ordered In0.5GaAl0.5O3 (space group No. 33)
functional: r²SCAN with independent particles and HSE06's gap
V-number: 40.8
variation of the optical absorption onset with polarisation: 0.09 eV
high-frequency dielectric constant ε∞ in the independent-particle approximation: 3.44
theoretical maximum solar cell efficiency for a film 500 nm thick: 0.0 %
abs. coeff. (589 nm): 0.00 per μm

Rb2Pb4O7 (space group No. 2), temperature: 300
functional: hybrid DFT (HSE06)
c-axis lattice thermal conductivity at 300 K from the Boltzmann transport equation with HSE06: 1.01 W/m-K

CaGa2O4 (space group P21/c), (110) surface
functional: DFT (r2SCAN)
surface energy: 1.2 J m-2

Y4CuTe3 (space group No. 65)
functional: hybrid DFT (HSE06)
average volume per atom: 28 Å³/atom

Ce3Ta2N6 (space group No. 139)
functional: DFT (r2SCAN)
density ρ: 8.93 g/cc
energy above the lowest-energy combination of other phases: -36 meV atom⁻¹
crystal binding energy relative to isolated atoms: 6.77 eV/atom
DOS at the Fermi level: 0.49 per eV per atom

ScV15O24 (space group No. 1)
functional: r²SCAN+U
bulk modulus B: 217 GPa

Mn3AlC (space group Pm-3m)
functional: DFT (r2SCAN)
bulk modulus B: 117 GPa

TiNb2C2 (space group R-3m)
functional: DFT-PBEsol
net spin moment: 0.0 μB/atom

Pb2Bi2Se5 (space group No. 164)
functional: r²SCAN+rVV10
position of the strongest infrared absorption line: 65 cm⁻¹
IIR of the most intense line: 3621 km/mol per formula unit
ΣI_IR/V (all modes): 17.79 km/mol per Å³
fraction of the total IR intensity in the strongest line: 78 %
maximum zone-center phonon frequency without the nonanalytic correction: 174 cm⁻¹

KSrBi2O6 (space group No. 121)
functional: DFT (r2SCAN)
E_form: -1.6 eV/atom

RbAgZrS3 (space group No. 63)
functional: r²SCAN+rVV10
average volume per atom: 24 Å³/atom

Rb3V5O14 (space group P31m)
functional: r²SCAN+rVV10
average volume per atom: 15 Å³/atom
observed: volume = 15.76 Å³/atom (296 K, diffraction)

Cu2MgSiSe3S (space group Cm)
functional: hybrid DFT (HSE06)
theoretical lowest direct bandgap: 2.22 eV

YWN2 (space group No. 62), (103) slab
functional: r²SCAN+rVV10
surface energy: 2.2 J m-2

LaIn4 (space group No. 65), spin-orbit: if heavy
functional: phonons alone in r²SCAN, at 300 K
intrinsic (phonon-limited) resistivity ρe-ph at T = 300 K (r²SCAN plus SOC correction, if any): 34.52 μΩ·cm
electron λ_mfp (300 K, r2SCAN, any SOC correction applied): 6.1 nm

Ba2Cd17 (space group No. 166)
functional: r²SCAN, with independent particles
k_film(248 nm): 2.06
n (film, λ = 248 nm): 0.52

Bi4Te (space group No. 164), (01-15) slab
functional: r²SCAN+rVV10
surface energy: 0.5 J m-2

TiNbN2 (space group No. 123)
functional: DFT (r2SCAN)
shear modulus of elasticity: 173 GPa
elastic modulus (E): 437 GPa

ordered AlSb0.125P0.875 (space group No. 216)
functional: DFT (r2SCAN)
E_form: -0.6 eV/atom

Au3InBi2 (space group No. 63), (310) slab
functional: r²SCAN+rVV10
E_vac − EF: 4.2 eV

InAl2P3 (space group Cc)
functional: perturbation theory (r²SCAN)
ε∞ used in AMSET: 8.0

La3NiGa (space group No. 12)
functional: DFT (r2SCAN)
theoretical Eg: 0.0 eV

Na2MgGeO4 (space group No. 7)
functional: hybrid DFT (HSE06)
average volume per atom: 13 Å³/atom

Ba5Mg4Ag4 (space group No. 87)
functional: DFT (r2SCAN)
shear modulus of elasticity: 10 GPa
elastic modulus (E): 26 GPa